* NbTa3P4 (P3m1): LAK calculated E_gap 0.00 eV
* CuInF2Cl2 (P4mm): vdW-DF-cx calculated E_gap 0.00 eV
* WMoGe2Si2 (Amm2), +3% biaxial strain in the (001) plane, other dimensions held: LDA calculated E_gap 0.00 eV
* AlHgSc6C2 (P4/mmm), (001) plane strained biaxially by -2.25%, remaining dimensions unchanged: LDA calculated E_gap 0.00 eV
* yttrium orthotantalate (P-4m2): LDA (VWN) calculated E_gap 2.29 eV; vs observed: YTaO4 (phase not stated): optical gap 5.0 eV (luminescence excitation spectrum)
* caesium germanium iodide (Pm-3m), using the CsSnI3 cell parameters: GW (G0W0@PBE) calculated E_gap 1.33 eV; vs observed: unstrained CsGeI3 (R3m): band gap 1.6 eV
* MgGe2O3 (P4mm): HSE06@PBE calculated E_gap 1.90 eV
* lead titanium oxide (Amm2): GW (G0W0@PBE) calculated E_gap 3.99 eV
* ZrSi3O8 (C2): HSE06 calculated E_gap 6.96 eV
* AlGaAs2 (P3m1): PBE0@PBE calculated E_gap 2.12 eV
* Bi2Sb4SeTe8 (Cm), +1.5% (100) biaxial strain: r2SCAN+D3(BJ) calculated E_gap 0.48 eV
* NaAuF4 (I4/mcm): PBE0@PBE calculated E_gap 4.89 eV
* TiZrCa2O6 (I4/m): PBEsol calculated E_gap 2.93 eV
* ferroelectric LiTaO3 (R3c), -2.4% biaxial strain in the (11-20) plane: HSE06@PBE calculated E_gap 5.78 eV; vs observed: unstrained LiTaO3 (R3c): band gap 4.7 eV
* hafnium orthosilicate (Cmmm), using the TiSiO4 cell parameters: PBEsol calculated E_gap 1.65 eV; vs observed: unstrained HfSiO4 (amorphous): band gap 6.0 eV
* Mo3Nb3C2N4 (P-3m1): r2SCAN calculated E_gap 0.00 eV
* AgAsCl4 (P-1): PBE+D3(BJ) calculated E_gap 0.00 eV
* rocksalt sodium fluoride (Fm-3m), -1% (111) biaxial strain: GW (G0W0@PBE) calculated E_gap 10.49 eV; vs observed: unstrained NaF (NaCl structure, Fm-3m): band gap 11.6 eV
* wurtzite GaN (P63mc), +3% biaxial strain in the (0001) plane: LDA calculated E_gap 1.61 eV; vs observed: unstrained GaN (P63mc): band gap 3.39 eV (300 K)
* B3 aluminium antimonide, uniaxial strain ε = -0.8% along [110]: r2SCAN+rVV10 calculated E_gap 1.36 eV; vs observed: unstrained AlSb (F-43m): band gap 1.63 eV (300 K)
* zincblende cadmium(II) telluride (F-43m): PBE calculated E_gap 0.62 eV; vs observed: band gap 1.5 eV (zinc blende)
* CuPt-ordered Ga2PAs (R3m): revPBE+D3 calculated E_gap 0.91 eV; vs observed: Ga2PAs (alloy, F-43m): band gap 2.0 eV (300 K)
* Sn2K2PSb (P3m1): PBE calculated E_gap 0.23 eV
* K2Au2Zr2PN3 (Fmm2): HSE06@PBE calculated E_gap 0.95 eV
* GaCN2 (P63/mmc): revPBE calculated E_gap 0.00 eV
* Cs2SnPbCl6 (P4/mmm), -2% biaxial strain in the (001) plane: PBE calculated E_gap 1.03 eV
* SnZrSr2O6 (I4/m): PBEsol calculated E_gap 4.09 eV
* WMo3S6Se2 (P-6m2), +2.25% uniaxial strain along [11-20]: optB88-vdW calculated E_gap 0.64 eV
* Zr2LaRbO6 (Amm2), +0.8% (001) biaxial strain: PBE calculated E_gap 3.18 eV
* MoHfN2 (P-6m2): LDA calculated E_gap 0.00 eV
* HfZr3S8 (P-4m2): LDA calculated E_gap 0.66 eV
* Fe2Y (P63/mmc), +2.25% (0001) biaxial strain: revPBE calculated E_gap 0.00 eV